{"compound": "K2Au2ZrTe4", "space_group": "C222", "method": "WC", "remark": "doubtful: it includes the strain energy of another functional's geometry", "ΔHf [eV per atom]": -0.6}
{"compound": "Ba6MgAu", "space_group": "I4/mmm", "method": "vdW-DF-cx", "remark": "doubtful: it includes the strain energy of another functional's geometry", "ΔHf [eV per atom]": -0.1}
{"compound": "InGa₃AsBi₃", "space_group": "Amm2", "method": "MS2", "remark": "doubtful: it includes the strain energy of another functional's geometry", "ΔHf [eV per atom]": 0.0}
{"compound": "SmAg₂Zn", "space_group": "C2/c", "method": "MACE-MPA-0 (machine-learned potential)", "ΔHf [eV per atom]": -0.3}
{"compound": "Pt₂Al₃", "space_group": "P6₃/mmc", "method": "r²SCAN-L", "ΔHf [eV per atom]": -0.8, "measured": "Pt2Al3 (P-3m1): formation enthalpy -475 kJ/mol (quoted from the de Boer and Pretorius compilations)"}
{"compound": "Zn2BeCd3Se6", "space_group": "P3m1", "method": "DFT-HSE06", "ΔHf [eV per atom]": -0.8}
{"compound": "TaWMo₄CuIr", "space_group": "Pmm2", "method": "DFT-r2SCAN", "ΔHf [eV per atom]": 0.0}
{"compound": "Hg₆S₅Te", "space_group": "R3", "method": "DFT-r2SCAN", "remark": "doubtful", "ΔHf [eV per atom]": -0.2}
{"compound": "FeCo2Ni", "space_group": "I4/mmm", "method": "DFT-PBEsol", "ΔHf [eV per atom]": 0.0}
{"compound": "Ag₅InF₈", "space_group": "C2/m", "method": "DFT-PBEsol", "ΔHf [eV per atom]": -1.3}
{"compound": "CoRhPtNi", "space_group": "Pmmm", "method": "RPA@PBEsol", "remark": "doubtful: it includes the strain energy of another functional's geometry", "ΔHf [eV per atom]": -0.1}
{"compound": "CuAuNiSn₂", "space_group": "P3m1", "method": "DFT (LDA)", "ΔHf [eV per atom]": -0.2}
{"compound": "ordered Hg₀.₂₅Zn₀.₇₅S₀.₇₅Te₀.₂₅", "space_group": "R3m", "method": "DFT (LDA)", "remark": "doubtful: it includes the strain energy of another functional's geometry", "ΔHf [eV per atom]": -0.5}
{"compound": "CuAsSe₄", "space_group": "C2/m", "method": "vdW-DF-cx", "ΔHf [eV per atom]": 0.0}
{"compound": "SrPd₄O₈", "space_group": "R3̄m", "method": "DFT-PBEsol", "remark": "doubtful: the cells may be in different spin or electronic states, so their differences needn't come from the stated change", "ΔHf [eV per atom]": -0.8}
{"compound": "Ta₂Nb₇", "space_group": "C2/m", "method": "PET-OMAD-S (machine-learned potential)", "ΔHf [eV per atom]": 0.0}